orthorhombic calcium metagermanate perovskite, (100) in-plane biaxial strain of -0.75%
functional: HISS
computed smallest direct gap: 5.079 eV

ordered ZnS0.25Te0.75 [P3m1]
functional: GLLB-SC
computed smallest direct gap: 1.008 eV

LuInNb2O8 [Cm]
functional: TPSSh
computed smallest direct gap: 5.038 eV

CaCu2Se2 [P-3m1]
functional: evGW0@PBEsol
computed smallest direct gap: 1.340 eV

K2PdC2 [P-3m1]
functional: HSE
computed smallest direct gap: 2.318 eV
measured: smallest direct gap = 2.55 eV (powder, diffuse reflectance)

Hf2ZrSSe5 [Cm], (001) in-plane biaxial strain of +1%
functional: DD-r2SCANH
computed smallest direct gap: 2.165 eV

Be3Zn2SeTe4 [R3m], -0.75% uniaxial deformation along [11-20]
functional: rev-vdW-DF2
computed smallest direct gap: 1.147 eV

GaAl5SbAs5 [P3m1], ε_biax = -4.5% in the (0001) plane, all other strains zero
functional: GW (G0W0 from HSE06)
computed smallest direct gap: 1.675 eV

orthorhombic LaScO3 [Pnma]
functional: r2SCAN+D3(BJ)-ATM
computed smallest direct gap: 4.509 eV
measured: band gap = 6.0 eV (onset of optical conductivity)

ordered In0.625Al0.375P [R3m]
functional: HLE17
computed smallest direct gap: 1.504 eV

CsSrBiBr6 [P312], +0.8% biaxial strain in the (11-20) plane
functional: HSE
computed smallest direct gap: 4.517 eV

zinc oxide (ZnO) [P3m1], ε_biax = +2.4% in the (0001) plane, all other strains zero
functional: GW (G0W0 from HSE06)
computed smallest direct gap: 2.822 eV
measured: unstrained ZnO (wurtzite, P63mc): band gap = 3.37 eV

B3 beryllium selenide, at p = 10 GPa
functional: HSE
computed smallest direct gap: 6.030 eV
measured: BeSe (zincblende, F-43m) at ambient pressure: smallest direct gap = 5.5 eV (direct gap at zone centre)

sodium diselenide (NaSe) [R3m]
functional: HSEsol
computed smallest direct gap: 1.278 eV

Zn2SnSe4 [I-4], at 6 GPa
functional: DD-RSH-CAM
computed smallest direct gap: 2.125 eV

beta-tellurium trioxide, ε_biax = -3% in the (0001) plane, all other strains zero
functional: TM
computed smallest direct gap: 1.851 eV